Calculated properties

HSE predicts that monoclinic CuAlSeS (Cc) has a density of 4.136 g/cm³, a mean distance to the nearest neighbour of 2.313 Å, a lattice constant a of 7.760 Å, a lattice constant b of 7.761 Å, a lattice constant c of 6.597 Å and a β of the conventional cell of 125.4 °.

MACE-MPA-0 (machine-learned potential) gives tetragonal Ta2Au (P4/nmm) (remark: without LO-TO splitting) a top optical phonon of 142 cm-1.

GFN1-xTB (tight binding) gives tetragonal ordered Ga0.5Al0.5P (P-4m2) (+1.5% axial strain in the [100] direction) a volume of 22.1 Å³/atom.

DFT-LDA predicts that TiZrWN3 (P-6) (on the lattice of TiNbWN3) has a density of states within about 0.2 eV of the Fermi level of 0.500 states/eV per atom.

GGA-PBEsol gives cubic Mg2NiPd (Fm-3m) a density of states within about 0.2 eV of the Fermi level of 0.520 states/eV per atom, a mean Fermi velocity of 5.750 10⁵ m/s, a Drude plasma energy (mean over directions) of 6.581 eV and a resistivity times mean free path, ρλ (mean over directions) of 7.995 10⁻¹⁶ Ω m².

HSE predicts that tetragonal NbVO5 (P4/nmm) (under an applied pressure of 6 GPa) has a lattice constant a of 6.667 Å, a lattice constant c of 3.985 Å, a density of 4.196 g/cm³, a mean distance to the nearest neighbour of 1.705 Å, a shortest distance from Nb to its first shell of neighbours of 1.758 Å and a longest distance from Nb to its first shell of neighbours of 1.969 Å.

GGA-PBEsol gives orthorhombic Sc2SSe2 (Immm) a volume of 22.2 Å³/atom.

EAM (force field) predicts that hcp Ru (P63/mmc) (+3% uniaxial strain along [0001], other dimensions held) has an energy relative to the unstrained cell of 15.82 meV/atom and a uniaxial stress, positive in tension of 12.07 GPa.

r²SCAN predicts that NaCdPSe4 (I-4) (on the lattice of NaCdPS4) has a lowest optical phonon at the zone centre (negative if imaginary) of 18.25 cm⁻¹, a mean electronic relative permittivity of 5.155, a long-wavelength refractive index (mean over directions) of 2.271 and a birefringence (extraordinary less ordinary index) of -0.105.

GGA-PBEsol gives tetragonal NbVRu (I4mm) a lowest optical phonon at the zone centre (negative if imaginary) of 161.6 cm⁻¹.

HSE predicts that cubic CdSe (F-43m) has a calculated band gap of 1.49 eV. Measurements on CdSe (F-43m) find a band gap of 1.7 eV (sphalerite, 300 K, direct).

TPSS predicts that trigonal Al3AsSb2 (P3m1) has a hole mass (harmonic mean over directions) of 0.205 m_e.

r2SCAN+D3(BJ)-ATM gives monoclinic Y3Al2InN6 (C2/m) an energy of formation of -1.24 eV/atom.

GGA-PBEsol gives monoclinic Rb2ZrCl2I4 (C2/m) (+1.5% (001) biaxial strain, out-of-plane dimension fixed) an energy relative to the unstrained cell of 1.520 meV/atom and a mean in-plane stress, positive in tension of 0.417 GPa.

optB88-vdW gives trigonal In3Al3P2Sb4 (P3m1) an energy of formation of -0.19 eV/atom.

r²SCAN gives trigonal CaSn2Se3 (P-3m1) a volume of 27.4 Å³/atom.

MACE-MPA-0 (machine-learned potential) gives tetragonal SrLi2SiTe4 (I-42m) (+2.4% biaxial strain parallel to (001)) (remark: without LO-TO splitting) a top optical phonon of 313 cm-1.

GGA-PBEsol predicts that InGaBP3 (P3m1) (remark: doubtful: the gap is so narrow that the bands may be inverted) has a hole mass (harmonic mean over directions) of 0.193 m_e.

HSE predicts that SrAlSn (P-6m2) has an elastic Debye temperature of 276.8 K.

DSH predicts that tetragonal Al2BAs3 (I-4m2) (-0.75% biaxial strain parallel to (001)) has a calculated smallest direct gap of 1.665 eV.

evGW@r2SCAN predicts that trigonal Sc2InN3 (P-3m1) has a calculated smallest direct gap of 3.724 eV.

HSE predicts that cubic CsNa2Sb (Fm-3m) has a calculated band gap of 1.26 eV.

GGA-PBEsol gives orthorhombic Cs2Li4BiSb (Pmm2) a bulk modulus of 16 GPa.

r2SCAN+rVV10 predicts that orthorhombic BaCu2GeSe4 (I222) (-1.5% biaxial strain parallel to (001)) has an energy relative to the unstrained cell of 2.809 meV/atom and a mean in-plane stress, positive in tension of -1.185 GPa.

DFT-LDA predicts that monoclinic ordered WSe0.75S0.25Te (Cm) (remark: doubtful: it includes the strain energy of another functional's geometry) has an energy of formation of -0.39 eV/atom.

r2SCAN+D3(BJ)-ATM gives monoclinic ordered Zr0.5Ti0.5Zn5 (C2/m) a volume of 14.9 Å³/atom.

r2SCAN50 predicts that rhombohedral YCrF6 (R-3) (with the lattice vectors of BiCrF6) has a net moment of 0.38 μB/atom.

HISS+SOC predicts that orthorhombic AuPdSn (Imm2) (remark: doubtful: it relaxed to a cell whose proportions differ from the given one's by over 8%) has a volume of 19.3 Å³/atom.

r2SCAN+D3(BJ) gives monoclinic ordered SnYCuAs1.5P0.5 (Cm) an energy of formation of -0.69 eV/atom.

SOGGA gives CsMgBiBr6 (P312) an energy of formation of -1.37 eV/atom.

r2SCAN+D3(BJ) predicts that hexagonal SrO (P63/mmc) (input structure: wurtzite (B4)) has a volume of 20.1 Å³/atom. In experiments on SrO (Fm-3m), the volume is 14.99 Å³/atom (diffraction).

r²SCAN predicts that cubic PbO (P213) (with the lattice vectors of SnO) has a calculated smallest direct gap of 2.531 eV. Experimentally, unstrained PbO (P4/nmm) has a smallest direct gap of 2.84 eV (300 K, optical absorption).